Calculated properties

- Re2K4OCl10 (No. 69), W substituting for Re, 1/4 substitution: DFT (PBEsol) (remark: not the ground state) computed largest Eg near the Fermi energy 0.206 eV, computed gap between the highest occupied and lowest unoccupied levels 0.000 eV
- In7AlPAs7 (Pmm2), neutral In vacancy (site 5 of 7), 32-atom cell: hybrid DFT (HSE06) computed largest Eg near the Fermi energy 0.383 eV, computed gap between the highest occupied and lowest unoccupied levels 0.000 eV
- Al4Ga3As2Sb5 (No. 1), In substituting for Al (site 3 of 4), 1/8 substitution: hybrid DFT (HSE06) computed largest Eg near the Fermi energy 1.133 eV, computed gap between the highest occupied and lowest unoccupied levels 1.133 eV
- cuprite cuprous oxide, Rh substituting for Cu, 1/16 substitution: DFT (r2SCAN) computed largest Eg near the Fermi energy 0.285 eV, computed gap between the highest occupied and lowest unoccupied levels 0.285 eV; vs experiment: undoped Cu2O (Pn-3m): band gap = 2.17 eV
- Ca3Li4Si2N6 (No. 12), neutral Li antisite on the Ca site (8-fold site), cell size N_atoms = 30: DFT (PBEsol) computed largest Eg near the Fermi energy 2.634 eV, computed gap between the highest occupied and lowest unoccupied levels 0.000 eV
- beta-bismuth niobate, Si substituting for O (site 6 of 8), 1/16 substitution: hybrid DFT (HSE06) computed largest Eg near the Fermi energy 1.555 eV, computed gap between the highest occupied and lowest unoccupied levels 1.555 eV; vs experiment: BiNbO4 (P-1): optical gap = 3.36 eV (at an unstated temperature, by diffuse reflectance, on a polycrystal)
- Ba4SSe3 (No. 166): hybrid DFT (HSE06) computed largest Eg near the Fermi energy 2.865 eV, computed gap between the highest occupied and lowest unoccupied levels 2.865 eV
- Hg2Zn3Se5 (Cm): SCAN+rVV10 computed largest Eg near the Fermi energy 0.410 eV, computed gap between the highest occupied and lowest unoccupied levels 0.410 eV
- W3MoS3Se5 (Pm): optB88-vdW computed largest Eg near the Fermi energy 0.886 eV, computed gap between the highest occupied and lowest unoccupied levels 0.886 eV
- HfCr2CaO6 (No. 146): MVS computed largest Eg near the Fermi energy 2.366 eV, computed gap between the highest occupied and lowest unoccupied levels 2.366 eV
- AgScSrTe3 (No. 11): HISS computed largest Eg near the Fermi energy 1.317 eV, computed gap between the highest occupied and lowest unoccupied levels 1.317 eV
- RaAs2O6 (No. 162), neutral O vacancy defect, cell size N_atoms = 27: HISS computed largest Eg near the Fermi energy 3.054 eV, computed gap between the highest occupied and lowest unoccupied levels 3.054 eV
- hexagonal molybdenum disilicide: hybrid DFT (HSE06) computed largest Eg near the Fermi energy 0.567 eV, computed gap between the highest occupied and lowest unoccupied levels 0.567 eV
- PdFr2Se2 (No. 71): DFT (PBEsol) computed largest Eg near the Fermi energy 0.735 eV, computed gap between the highest occupied and lowest unoccupied levels 0.735 eV
- silver dichromate (Ag2Cr2O7) (No. 2): DFT (r2SCAN) (remark: doubtful: a label or description may not fit the structure that was computed) computed largest Eg near the Fermi energy 1.508 eV, computed gap between the highest occupied and lowest unoccupied levels 1.508 eV
- SnZn2SiN4 (No. 82): WC computed largest Eg near the Fermi energy 1.414 eV, computed gap between the highest occupied and lowest unoccupied levels 1.414 eV
- orthorhombic SiSe2 (Ibam), Cu substituting for Si, 1 in 12: HSE06+D3 computed largest Eg near the Fermi energy 1.693 eV, total spin magnetic moment of the cell 1 μB, largest on-site spin moment 0.144 μB; vs experiment: undoped SiSe2 (phase not stated): band gap = 2.4 eV
- GaSc5N6 (No. 12): hybrid DFT (HSE06) computed largest Eg near the Fermi energy 1.496 eV, computed gap between the highest occupied and lowest unoccupied levels 1.496 eV
- potassium metathioborate (KBS2) (No. 167): B3PW91 computed largest Eg near the Fermi energy 4.222 eV, computed gap between the highest occupied and lowest unoccupied levels 4.222 eV
- chalcopyrite silver aluminum telluride, Rh substituting for Al, 1/8 substitution: hybrid DFT (HSE06) computed largest Eg near the Fermi energy 0.456 eV, total spin magnetic moment of the cell 2 μB, largest on-site spin moment 0.935 μB; vs experiment: undoped AgAlTe2 (I-42d): band gap = 2.27 eV
- ZnHg3MgTe5 (No. 8), neutral Te vacancy defect (site 4 of 5), cell size N_atoms = 30: hybrid DFT (HSE06) computed largest Eg near the Fermi energy 0.698 eV, computed gap between the highest occupied and lowest unoccupied levels 0.698 eV
- delafossite copper aluminum oxide (No. 166), As substituting for Al, 1/7 substitution: hybrid DFT (HSE06) computed largest Eg near the Fermi energy 3.494 eV, computed gap between the highest occupied and lowest unoccupied levels 3.494 eV
- AgNCO (No. 63), neutral N vacancy defect, cell size N_atoms = 32: r2SCAN+D3(BJ)-ATM computed largest Eg near the Fermi energy 1.779 eV, computed gap between the highest occupied and lowest unoccupied levels 0.101 eV; vs experiment: undoped AgNCO (Cmcm): optical gap = 4.0 eV (optical)
- Al3Ga3InSb7 (No. 44): hybrid DFT (HSE06) computed largest Eg near the Fermi energy 1.077 eV, computed gap between the highest occupied and lowest unoccupied levels 1.077 eV